| Compound | Space group | System | measured | Functional | Result |
|---|---|---|---|---|---|
| Ta₃C₂N | R3m, No. 160 | - | - | r²SCAN | volume 11.0 Å³/atom |
| Mg₂VNi₃Sb₃ | Imm2, No. 44 | - | - | PBE | volume 17.9 Å³/atom |
| Cr₂N | P3̄m1, No. 164 | - | Cr2N (hexagonal, P-31m): formation enthalpy = -114.2 kJ/mol (298 K) | PBEsol | formation energy -0.40 eV/atom |
| V2SiO4 | Fd-3m | element: V | - | PBEsol+U+V (U and V by linear response) | band gap by PBEsol+U+V 3.74 eV |
| K₄ZnP₂ | R3̄m, No. 166 | - | - | HSE06 | calculated least direct gap 1.76 eV |
| Ta₂O₅ | C2, No. 5 | - | Ta2O5 (Amm2): band gap = 4.0 eV (powder, diffuse reflectance) | HSE06 | calculated least direct gap 4.42 eV |
| CoTcSb2O6 | R3 | - | - | r²SCAN | magnetic moment 0.00 μB/atom |
| Hf₂Ir₆B₇ | P3̄, No. 147 | - | - | PBE | volume 11.5 Å³/atom |
| Cs₂CuO₂ | P4₂/mbc, No. 135 | - | - | r²SCAN | largest atomic moment 0.58 μB; magnetisation 0.00 T; lead of parallel spins over the best other order -7 meV per magnetic atom |
| LiLaZnAs2 | P3m1 | - | - | r²SCAN+rVV10 | formation energy -1.08 eV/atom |
| Tl2PtS2 | Pnma | - | - | r²SCAN+rVV10 | density 9.26 g/cm³; cohesive energy 3.83 eV/atom |
| Zr₄Ni₃Be₅ | Pm, No. 6 | no spin | - | r²SCAN | volume 13.5 Å³/atom |
| La₂Cr₂O₃Se₂ | I4/mmm, No. 139 | - | - | r²SCAN | largest altermagnetic splitting 0.49 eV; mean altermagnetic splitting 0.106 eV; lead of the best altermagnetic order over the best other 0.0 meV per magnetic atom |
| Cs₂RbScBr₆ | Fm3̄m, No. 225 | - | - | r²SCAN+rVV10 | formation energy -2.02 eV/atom |
| FeF4 | I41md | - | - | HSE06 | volume 12.8 Å³/atom |
| Fr₂TlScCl₆ | P2₁/c, No. 14 | - | - | HSEsol | magnetic moment 0.00 μB/atom |